[r2SCAN] YCoAl2 [Cmcm], +0.5% uniaxial deformation along [100]: cell length a = 4.023 angstrom, b-axis lattice constant = 10.14 angstrom, cell parameter along the c axis = 6.935 angstrom, ρ = 4.738 g/cm^3, average nearest-neighbor distance = 2.532 angstrom, smallest first-neighbour distance of aluminum = 2.452 angstrom
[HSE06] YGa3N4 [I-42m]: average volume per atom = 12.8 Å³/atom
[DSH] Hf2NbIrO8 [Cmm2]: calculated band gap = 2.61 eV
[HSE06] ZrTi2CdIn2 [I4/mmm]: calculated band gap = 0.00 eV
[BEEF-vdW] TaIrSi [F-43m]: formation energy from the elements = -0.66 eV atom⁻¹
[r2SCAN+rVV10] CoNi3 [R-3m], under biaxial strain of +2.4% in the (0001) plane: DOS within ~0.2 eV of E_F = 1.146 states/eV per atom, mean magnitude of the group velocity on the Fermi surface = 3.215 10⁵ m/s, spin polarization near E_F = -75.50 %, maximum spin magnetic moment on a single atom = 1.969 μ_B, E_strain = 18.27 meV per atom, mean in-plane normal stress in the tension-positive convention = 10.57 GPa [lab value: unstrained CoNi3 (alloy, Fm-3m): ordered moment = 1.9 μB (for Co, neutron diffuse scattering)]
[PBEsol] In4As3Sb [P3m1]: average volume per atom = 29.8 Å³/atom
[r2SCANh] AlB4N5 [I-4m2], +2% uniaxial deformation along [110]: calculated minimum direct energy gap = 4.929 eV
[r2SCAN] CdZn2S3 [Cc], at 4 GPa: longest Zn–X distance (X = first-shell neighbor) = 2.315 angstrom, dilatation ΔV/V = -4.872 %
[PBEsol] Ti2InC MAX phase, -0.75% uniaxial deformation along [0001]: average volume per atom = 14.6 Å³/atom
[r2SCAN+SOC] HfIr2Zn [P4/mmm]: average volume per atom = 15.3 Å³/atom
[HSE06] Au2InAlSe4 [I-4]: electron effective mass m* = 0.06 m_0
[PBEsol] Sr2MgN6C6O6 [R-3]: static relative permittivity = 8.8
[HSE06] CsKPbF6 [P3m1]: maximum zone-centre phonon frequency ω_max of the modelled cell = 521.4 cm^-1
[AM05] Ba2RuInO6 [Fm-3m], +0.5% biaxial strain in the (111) plane (remark: not the ground state): maximum spin magnetic moment on a single atom = 1.823 μ_B
[LDA+SOC] Al2AsSb [P3m1], +1% biaxial (0001) strain at constant perpendicular cell length (remark: doubtful: the gap is so narrow that the bands may be crossed or inverted): calculated band gap = 0.02 eV
[SOGGA11] ZnBiO2I [I4mm] (remark: doubtful: it relaxed to a cell whose proportions differ from the given one's by over 8%): average volume per atom = 24.9 Å³/atom
[r2SCAN] RbMgBi [P4/nmm], under biaxial strain of -0.75% in the (110) plane: calculated minimum direct energy gap = 0.930 eV
[HSE06] NbRh [P4/mmm], applied [100]–[001] shear of +3.6%: DOS within ~0.2 eV of E_F = 0.681 states/eV per atom, mean magnitude of the group velocity on the Fermi surface = 7.192 10⁵ m/s, E_strain = 7.588 meV per atom, shear stress = 4.258 GPa
[HSE06] WRuRhPt [Pmmm], in the unit cell of NbRuRhPt: DOS within ~0.2 eV of E_F = 0.529 states/eV per atom, mean magnitude of the group velocity on the Fermi surface = 5.291 10⁵ m/s
[MS-B86bl] HfNb2Au [P4/mmm]: average volume per atom = 18.5 Å³/atom
[LDA] NaLiZnPbSe4 [Pc] (remark: doubtful: it includes the strain energy of another functional's geometry): formation energy from the elements = -0.61 eV atom⁻¹
[PBEsol] MgHg2ZnTe4 [P3m1]: wavenumber of the lowest-lying optical phonon at the Brillouin zone centre (negative if imaginary) = 18.53 cm^-1
[r2SCAN] Rh4As4Te3S [Cm], on the lattice of Rh4As4Se3S: wavenumber of the lowest-lying optical phonon at the Brillouin zone centre (negative if imaginary) = 112.8 cm^-1